First-principles data

formula  space group  case  theory  result  lab value
CrAgTe₂  R3m  -  revPBE+U  net moment 0.8 μB per atom  -
HfSi₅C₆  Pm  -  DFT-PBE  density 4.753 g/cm³; mean distance to the nearest neighbour 1.913 Å; lattice constant a 5.493 Å; lattice constant b 3.166 Å; lattice constant c 7.856 Å; β of the conventional cell 90.33 °  -
GaBP2  P3m1  +1% biaxial strain in the (0001) plane  DFT-PBEsol  energy relative to the unstrained cell 2.458 meV/atom; mean in-plane stress, positive in tension 2.481 GPa  -
ordered Hf₀.₅Zr₀.₅  Cm  -  DFT-PBEsol  density 10.16 g/cm³; mean distance to the nearest neighbour 3.103 Å; lattice constant a 11.54 Å; lattice constant b 3.172 Å; lattice constant c 7.451 Å; β of the conventional cell 104.1 °  -
HfZrSe2Te2  P2/m  -2.4% uniaxial strain along [001]  r2SCAN+D3(BJ)  density of states within about 0.2 eV of the Fermi level 0.090 states/eV per atom; energy relative to the unstrained cell 4.833 meV/atom; uniaxial stress, positive in tension -2.231 GPa  -
β-SiC  -  -  DFT-PBE  volume 10 Å³ per atom  volume 10.35 Å³/atom (diffraction)
AlCuCs₂Cl₆  Fm3̄m  -  HSE03  calculated band gap 2.3 eV  -
GeHfO₃  Amm2  -  DFT-PBEsol  volume 14 Å³ per atom  -